DFT results

| crystal | space group | case | observed | theory | result |
|---|---|---|---|---|---|
| CaPb3 (100) surface | Pm-3m, No. 221 | - | - | r²SCAN | specific surface energy 0.49 J m⁻² |
| Ti6ON2 | Pnnm, No. 58 | - | - | GGA-PBEsol | ρ(300 K) 29.0 uOhm cm |
| NaSb (100) surface | P2_1/c, No. 14 | - | - | r²SCAN | ionization potential (IP) 3.56 eV |
| InAsSe | Pbam, No. 55 | temperature: 300 | - | Boltzmann equation in r2SCAN+rVV10 | direction-averaged lattice thermal conductivity κ_L at 300 K from dispersion-corrected r2SCAN 4.4 W/(m·K); smallest principal value of the lattice thermal conductivity tensor at 300 K from the Boltzmann transport equation with r²SCAN 1.01 W/(m·K); κ_L anisotropy (max/min) at 300 K from the r²SCAN phonon BTE 10.66; mean phonon Γ/ω at 300 K (r2SCAN BTE) 0.80 %; r2SCAN BTE coherent share of κ_lat at 300 K 2.00 % |
| Ba3O | R-3, No. 148 | - | - | r²SCAN | E_f -1.25 eV per atom |
| Ba3NbAs3O | Pnma, No. 62 | - | - | r²SCAN | magnetic moment 0.00 Bohr magnetons per atom |
| LaV3O9 | P2_1/m, No. 11 | - | - | r²SCAN | shear modulus 21 GPa; Young's modulus 59 GPa |
| LiGdTe2 | P3m1 | (0001) surface | - | r²SCAN | specific surface energy 0.36 J m⁻² |
| Te2SO7 (120) surface | Pmn2_1, No. 31 | - | - | r2SCAN+rVV10 | specific surface energy 0.47 J m⁻² |
| scheelite-type SrMoO4 | I4_1/a, No. 88 | - | thermal conductivity 4.2 W/(m K) (in the basal plane, 300 K), thermal conductivity 4.2 W/(m K) (tetragonal, single crystal, along c, 300 K) | r²SCAN | κ_ph,a (300 K, r2SCAN BTE) 3.88 W/(m·K); b-axis lattice thermal conductivity at 300 K from the Boltzmann transport equation with r2SCAN 3.88 W/(m·K); r2SCAN BTE lattice thermal conductivity along c at 300 K 3.31 W/(m·K); mean free path above which phonons carry half of the heat at 300 K (Boltzmann transport, r²SCAN) 16.6 nm; isotropic average of the lattice thermal conductivity tensor at 300 K without isotopic disorder (phonon Boltzmann equation, r2SCAN meta-GGA) 3.74 W/(m·K); four-phonon scattering fraction for heat-carrying modes at 300 K from the Boltzmann transport equation with r2SCAN 7.8 % |
| Ga3AlN4 | Pm, No. 6 | - | - | r2SCAN with independent particles and G0W0's gap, at 589 nm | double refraction at 589 nm (if that is longer than the direct-gap wavelength) 0.028; refractive index at 589 nm (for photon energies below the direct gap) 2.17 |
| Zn3BeS4 | I-42m, No. 121 | - | - | r2SCAN+rVV10 | computed band gap 3.38 eV |